Al1 Cs1 H2 [Cmcm]; PBEsol; bulk modulus: 17 GPa
Al1 B3 P2 Sb2 [Cmm2]; PBEsol; bulk modulus: 104 GPa
Hg3Zn3Se4Te2 [Cm]; PET-OMat-S+D3(BJ) (machine-learned potential); bulk modulus: 49 GPa
γ-CuI [F-43m], at 0.5 GPa; PBEsol; bulk modulus: 53 GPa [lab value: CuI (F-43m): bulk modulus 36.6 GPa (powder, high-pressure neutron diffraction)]
Be3 Mg1 Se1 Te3 [R3m]; SevenNet-l3i5 (machine-learned potential); bulk modulus: 42 GPa
Ag1 Hf2 Ti1 [P4/mmm]; HSE06; bulk modulus: 112 GPa
IrNi2ZnB [P4/mmm]; PBEsol; bulk modulus: 215 GPa
La1 Lu1 Pt2 [Amm2]; PBEsol; bulk modulus: 106 GPa
Ag4 Pd1 Pt3 [C222]; PBEsol; bulk modulus: 184 GPa
Bi1 Co2 Sb1 Zr2 [P$\bar{4}$m2], (1,1) superlattice; PBEsol; bulk modulus: 142 GPa
Nb5 Zr1 [C2/m]; PET-MAD-S 1.6 (machine-learned potential); bulk modulus: 113 GPa
In1 N3 Sc2 [Pmmm]; PET-OMAD-S (machine-learned potential); bulk modulus: 192 GPa
C4 Nb1 W3 [P$\bar{6}$m2]; PBEsol; bulk modulus: 374 GPa
Ag1 Au1 Ni8 [P2/m]; EAM (force field); bulk modulus: 129 GPa
ordered Sr$_{0.75}$Ca$_{0.25}$Br$_2$ [I4/mmm]; SevenNet-0 (machine-learned potential); bulk modulus: 30 GPa
GaAl5P3Bi3 [Pmm2]; PBEsol; bulk modulus: 58 GPa
Mg1 Pt4 Y1 [F$\bar{4}$3m]; r2SCAN; bulk modulus: 178 GPa
Pt1 Rh2 Sc1 [P4/mmm]; HSE06; bulk modulus: 214 GPa
Co1 Hf3 Ru2 [P4/mmm]; PBEsol; bulk modulus: 200 GPa
Ta3 Ti2 [I4/mmm]; PBEsol; bulk modulus: 161 GPa
Be1 Cu2 Ge1 Se3 Te1 [P1]; PBEsol; bulk modulus: 69 GPa
ordered Hf$_{0.5}$Zr$_{0.5}$Ni [Amm2]; SevenNet-l3i5 (machine-learned potential); bulk modulus: 128 GPa
Ag1 Ba2 Cu1 P2 [P$\bar{6}$m2]; PBEsol; bulk modulus: 62 GPa
Ni1 Ru1 Si2 Sr1 [I$\bar{4}$m2]; PET-OMat-S (machine-learned potential); bulk modulus: 81 GPa
Cs2 O1 P2 S5 [Imm2]; PBEsol; bulk modulus: 9 GPa
Ga1 Ge1 Sb2 [R$\bar{3}$m]; PBEsol; bulk modulus: 67 GPa
Ru1 Ta1 V1 W1 [F$\bar{4}$3m]; PBEsol; bulk modulus: 267 GPa
Ca2 Sn1 Zn1 [P4/mmm]; HSE06; bulk modulus: 36 GPa
Mg4S2SeTe [Cm]; r2SCAN; bulk modulus: 50 GPa
Ir1 Sc2 Ti3 [R$\bar{3}$m]; PBEsol; bulk modulus: 116 GPa
Au1 Ni1 Sn1 [I4/mmm]; PBEsol; bulk modulus: 130 GPa
Al2 Ti3 W1 [P4/mmm]; PBEsol; bulk modulus: 140 GPa